DFT results

With DFT-r2SCAN, we obtain for H5P3O10 in #1 an average volume per atom of 10.3 Å^3/atom. With r²SCAN+U, we obtain for MnV2O6 in #12 an average volume per atom of 18.8 Å^3/atom. With r²SCAN+U, we obtain for NiZrF6 in #148 an average volume per atom of 14.4 Å^3/atom. Calculations on Sc4Hf3Os5 in P4/mmm with DFT-r2SCAN yield an average volume per atom of 18.4 Å^3/atom. With r²SCAN+rVV10, we obtain for Mg3SbAs in #24 an average volume per atom of 26.4 Å^3/atom. Calculations on N2O4 in #14 with r²SCAN+rVV10 yield an average volume per atom of 12.2 Å^3/atom. In the lab, N2O4 (P21/c) shows a volume of 13.54 Å³/atom (228 K, diffraction). Calculations on (C2H5N2S2)(SCN) in #1 with r²SCAN+D4 yield an average volume per atom of 15.1 Å^3/atom. With DFT-PBE, we obtain for β-tridymite SiO2 in P63/mmc an average volume per atom of 17.3 Å^3/atom. In experiments on it, the volume is 15.23 Å³/atom (diffraction). Calculations on Pd3PbBiS2 in R-3m with DFT-r2SCAN yield an average volume per atom of 21.3 Å^3/atom. With r²SCAN+rVV10, we obtain for PdBrCl in #11 an average volume per atom of 24.8 Å^3/atom. Calculations on LiCo2Se2 in #99 with DFT-r2SCAN yield an average volume per atom of 18.0 Å^3/atom. Calculations on CsCrBrCl2 in #140 with r²SCAN+U+rVV10 yield an average volume per atom of 27.4 Å^3/atom. With DFT-PBE, we obtain for Li4CuAlS4 in #121 an average volume per atom of 16.8 Å^3/atom. With DFT-r2SCAN, we obtain for CdPd3S4 in #223 an average volume per atom of 18.2 Å^3/atom. Calculations on Pb2MnWO6 in R3 with r²SCAN+U yield an average volume per atom of 13.5 Å^3/atom. With DFT-PBE, we obtain for Ba2CuBS4 in #70 an average volume per atom of 23.4 Å^3/atom. Calculations on NaCu3CrS4 in #215 with DFT-r2SCAN yield an average volume per atom of 19.4 Å^3/atom. Calculations on LiNbN2 in #8 with r²SCAN+rVV10 yield an average volume per atom of 10.3 Å^3/atom. With DFT-r2SCAN, we obtain for Ta6Nb4Os2Au3 in #65 an average volume per atom of 17.3 Å^3/atom. Calculations on UPtAs in P-3m1 with DFT-r2SCAN yield an average volume per atom of 21.1 Å^3/atom. With DFT-PBE, we obtain for CdCrO4 in #141 an average volume per atom of 13.5 Å^3/atom. Experiment gives CdCrO4 (Cmcm) a volume of 14.29 Å³/atom (diffraction). With DFT-r2SCAN, we obtain for Li4BN2(N3) in #65 an average volume per atom of 12.4 Å^3/atom. With DFT-r2SCAN, we obtain for Au2P5 in C2/m an average volume per atom of 19.7 Å^3/atom. Calculations on NaReO3 in R-3c with DFT-r2SCAN yield an average volume per atom of 11.2 Å^3/atom. Calculations on hocartite (Ag2FeSnS4) with DFT-r2SCAN yield an average volume per atom of 22.9 Å^3/atom. In the lab, it shows a volume of 22.57 Å³/atom (diffraction). Calculations on ZrTiSi2 in #26 with DFT-r2SCAN yield an average volume per atom of 16.3 Å^3/atom. With DFT-r2SCAN, we obtain for VMo4GeB2 in #140 an average volume per atom of 12.5 Å^3/atom. Calculations on MnNi4P in Pmn21 with DFT-r2SCAN yield an average volume per atom of 11.2 Å^3/atom. With DFT-r2SCAN, we obtain for alpha-Cr (nonmagnetic calculation) an average volume per atom of 11.3 Å^3/atom. In experiments on Cr (Im-3m), the volume is 11.99 Å³/atom (diffraction). With DFT-r2SCAN, we obtain for BaPa2O6 in P-31m an average volume per atom of 18.6 Å^3/atom. Calculations on RbKMnCl5 in #129 with r²SCAN+U yield an average volume per atom of 29.1 Å^3/atom. Calculations on Cd3TeO6 in #146 with DFT-r2SCAN yield an average volume per atom of 12.9 Å^3/atom.